{"compound": "orthorhombic Zn2TaN3", "space_group": "Imm2", "method": "r2SCAN meta-GGA", "atomic volume [Å3/atom]": 12.5}
{"compound": "tetragonal K2Na6PdGa", "space_group": "P4/nmm", "system": "no spin", "method": "r2SCAN meta-GGA", "atomic volume [Å3/atom]": 39.1}
{"compound": "orthorhombic Tm3S4", "space_group": "Cmmm", "method": "r2SCAN+rVV10", "atomic volume [Å3/atom]": 22.3}
{"compound": "rhombohedral HfOS (hafnium oxysulfide)", "space_group": "R3m", "method": "r2SCAN+rVV10", "atomic volume [Å3/atom]": 15.6}
{"compound": "monoclinic Ac2CrO6", "space_group": "C2/c", "method": "r2SCAN+U", "atomic volume [Å3/atom]": 15.5}
{"compound": "cubic TiIrBe2", "space_group": "Fm-3m", "method": "DFT-LDA", "atomic volume [Å3/atom]": 10.9}
{"compound": "Te5Se", "space_group": "P2/c", "method": "r2SCAN meta-GGA", "atomic volume [Å3/atom]": 37.5}
{"compound": "Ca2YN2", "space_group": "R-3m", "method": "r2SCAN meta-GGA", "atomic volume [Å3/atom]": 20.0}
{"compound": "orthorhombic TaWCr", "space_group": "Imma", "method": "DFT (PBEsol)", "atomic volume [Å3/atom]": 15.2}
{"compound": "trigonal SrCd2Sb2", "space_group": "P-3m1", "method": "r2SCAN+rVV10", "atomic volume [Å3/atom]": 30.2, "experiment": "volume = 30.04 Å³/atom (diffraction)"}
{"compound": "orthorhombic Al2TeSe2", "space_group": "Cmc21", "method": "optB88-vdW", "atomic volume [Å3/atom]": 25.8}
{"compound": "trigonal Ca2SmRh", "space_group": "P3m1", "method": "r2SCAN meta-GGA", "atomic volume [Å3/atom]": 33.7}